First-principles data

MgF2 (space group Imma, #74), neutral fluorine vacancy (3-fold site), 24-atom simulation cell, F-rich chemical potentials; SevenNet-l3i5 (machine-learned potential); formation energy 6.5 eV
GaAlIn4N6 (space group Cm, #8), neutral indium vacancy (site 1 of 4), cell size N_atoms = 36; r²SCAN; net μ_spin per cell 3 Bohr magnetons; largest on-site spin moment 0.570 Bohr magnetons
LaCuSb2 (space group P4/nmm); GGA-PBEsol; formation energy -0.8 eV atom⁻¹
rock-salt HfC (space group Fm-3m), (001) surface, 20.9 Å film; GGA-PBEsol; WF 4.2 eV; vs experiment: HfC (Fm-3m): work function = 4.63 eV
Sc5In2N7 (space group C2/m); GGA-PBEsol; lattice parameter a 13.97 Å; lattice parameter b 3.212 Å; lattice parameter c 7.801 Å
ZnHgSTe (space group R3m, #160), indium dopant on a mercury site, 1-in-7 replacement; GGA-PBE; substitution energy -0.4 eV
NiTiSi2 (space group Pmmn, #59), neutral titanium antisite on the nickel site, cell size N_atoms = 32; GGA-PBE; mean density of states in a window of roughly ±0.4 eV centred on E_F 0.508 states/eV per atom
Al2Ni(001) slab (space group Immm, #71), film thickness 4.0 Å; GGA-PBE; nearest-neighbor distance averaged over all atoms 2.613 Å; separation of the film's two opposite outermost atomic planes 2.638 Å; minimum atomic pair distance r_min 2.613 Å
SbAsO4 (space group P2_1/m, #11), freestanding sheet, 1-layer; r2SCAN+rVV10; electron affinity 2.7 eV
Ir3La (space group R-3m, #166); PET-OMat-S (machine-learned potential); formation energy -0.5 eV atom⁻¹
Li2FCl(11-20) slab (space group P3m1, #156), film thickness 10.7 Å; r²SCAN; electron affinity 1.3 eV
CdBa2As2(100) slab (space group Cmc2_1, #36), film thickness 9.1 Å; PET-MAD-S 1.6 (machine-learned potential); surface energy γ 0.8 J/m^2